formula; symmetry; system; functional; remark; result; measured
C8H6Cl2N2; Pca21; -; r2SCAN+D3(BJ); doubtful; lattice constant a 13.71 Å; a = 13.934, b = 5.64, c = 10.359 Å (293 K, diffraction, on the paper's own axes)
Al8Ir; No. 139; P = 20 GPa; r2SCAN; -; "lattice constant a 8.005 Å; lattice constant c 3.762 Å; density 5.621 g/cm³; mean distance to the nearest neighbour 2.622 Å; shortest distance from Al to its first shell of neighbours 2.608 Å; longest distance from Al to its first shell of neighbours 2.739 Å"; -
CoNi; Pmma; at 20 GPa; PBEsol; -; "lattice constant a 3.888 Å; lattice constant b 2.381 Å; lattice constant c 4.188 Å; density 10.08 g/cm³; mean distance to the nearest neighbour 2.370 Å"; -
rock-salt GaP; Fm-3m; -; r2SCAN; -; "lattice constant a 5.114 Å; density 5.000 g/cm³; mean distance to the nearest neighbour 2.557 Å"; GaP (zincblende, F-43m): density 4.136 g/cm³
Cu2SnTe3; No. 44; -; r2SCAN; -; "lattice constant a 4.362 Å; lattice constant b 12.98 Å; lattice constant c 6.081 Å; density 6.061 g/cm³; mean distance to the nearest neighbour 2.610 Å"; "a = 4.274, b = 12.833 Å (powder XRD, on the paper's own axes); Cu2SnTe3 (tetragonal): density 6.21 g/cm³"
As2FeHf4Zr2; No. 38; under uniaxial strain of -1% in the [010] direction; r2SCAN; -; "lattice constant a 3.512 Å; lattice constant b 12.82 Å; lattice constant c 7.515 Å; density 10.82 g/cm³; mean distance to the nearest neighbour 2.715 Å; shortest distance from Zr to its first shell of neighbours 2.555 Å"; -
Ir2Si2U; No. 139; -; PBEsol; -; "lattice constant a 3.991 Å; lattice constant c 9.997 Å; density 14.16 g/cm³; mean distance to the nearest neighbour 2.501 Å"; -
Co4In3Zn; No. 123; -; r2SCAN; -; "lattice constant a 3.038 Å; lattice constant c 12.01 Å; density 9.667 g/cm³; mean distance to the nearest neighbour 2.601 Å"; -